Calculated properties

TiNb3Co4 [P4/mmm] (-1% biaxial strain in the (001) plane) was studied in GGA-PBE, where its average volume per atom equals 14.1 Å³ per atom.

NiAs-type iron telluride was studied in SevenNet-l3i5 (machine-learned potential), where its average volume per atom equals 18.5 Å³ per atom. In the lab, it shows a volume of 17.67 Å³/atom (diffraction).

Within SevenNet-0 (machine-learned potential), Ge₄SSeTe₂ [No. 12] is found to have a formation enthalpy of -0.13 eV per atom.

Nb6AlSiC4 [P-6m2] was studied in GGA-PBE (remark: doubtful: it includes the strain energy of another functional's geometry), where its formation enthalpy equals -0.61 eV per atom.